First-principles data

We ran r2SCAN on lanthanum aluminum nitride (La$_{2}$AlN$_{3}$) (space group C2/c, #15) (remark: without LO-TO splitting) and found that its maximum zone-center phonon frequency (no LO-TO splitting) is 874 cm⁻¹. When calcium copper fluoride (CaCu$_{2}$F$_{9}$) (space group P321, #150) is calculated with r2SCAN (remark: without LO-TO splitting), the maximum zone-center phonon frequency (no LO-TO splitting) is 600 cm⁻¹. We ran r2SCAN+U on strontium aluminum tungsten oxide (Sr$_{2}$AlWO$_{6}$) (space group I4/mmm, #139) (remark: without LO-TO splitting) and found that its maximum zone-center phonon frequency (no LO-TO splitting) is 876 cm⁻¹. When CoGeF$_{6}$ (space group R-3, #148) is calculated with r2SCAN+U (remark: without LO-TO splitting), the maximum zone-center phonon frequency (no LO-TO splitting) is 656 cm⁻¹. When kukharenkoite-(La) (Ba$_{2}$La(CO$_{3}$)$_{3}$F) is calculated with r2SCAN (remark: without LO-TO splitting), the maximum zone-center phonon frequency (no LO-TO splitting) is 1507 cm⁻¹. We ran r2SCAN+U on knebelite (MnFeSiO$_{4}$) (remark: without LO-TO splitting) and found that its maximum zone-center phonon frequency (no LO-TO splitting) is 952 cm⁻¹. We ran r2SCAN on β-NaFeO2-type magnesium silicon nitride (remark: without LO-TO splitting) and found that its maximum zone-center phonon frequency (no LO-TO splitting) is 968 cm⁻¹. When MgSiN2 (Pna21) is measured, the highest zone-centre phonon is 1026 cm⁻¹ (wurtzite-derived orthorhombic, powder, Raman). When potassium hexafluorozirconate (K$_{2}$ZrF$_{6}$) (space group C2/c, #15) is calculated with r2SCAN (remark: without LO-TO splitting), the maximum zone-center phonon frequency (no LO-TO splitting) is 538 cm⁻¹.